We ran r2SCAN+rVV10 on tetragonal MgNa3SbSe in #129 and found that its volume per atom is 26.9 Å³ per atom.

When SrPtAl2 in Cmcm is calculated with GGA-PBEsol, the volume per atom is 21.7 Å³ per atom.

We ran r²SCAN on MgCoAlO4 in Imma and found that its volume per atom is 9.4 Å³ per atom.

We ran r²SCAN on orthorhombic Al2B2O7Sr in #63 and found that its volume per atom is 11.2 Å³ per atom. When Al2B2O7Sr (R32) is measured, the volume is 13.84 Å³/atom (diffraction).

When BSe in R3m is calculated with r2SCAN+D4, the volume per atom is 16.4 Å³ per atom.

When hexagonal Ba2CaH6 in #189 is calculated with r²SCAN, the volume per atom is 15.7 Å³ per atom.

When tetragonal ordered SrHf0.5Zr0.5Sb in #115 is calculated with r2SCAN+rVV10, the volume per atom is 28.8 Å³ per atom.

We ran rev-vdW-DF2 on TiSe2 in P63mc and found that its volume per atom is 21.9 Å³ per atom. When TiSe2 (P-3m1) is measured, the volume is 21.80 Å³/atom (diffraction).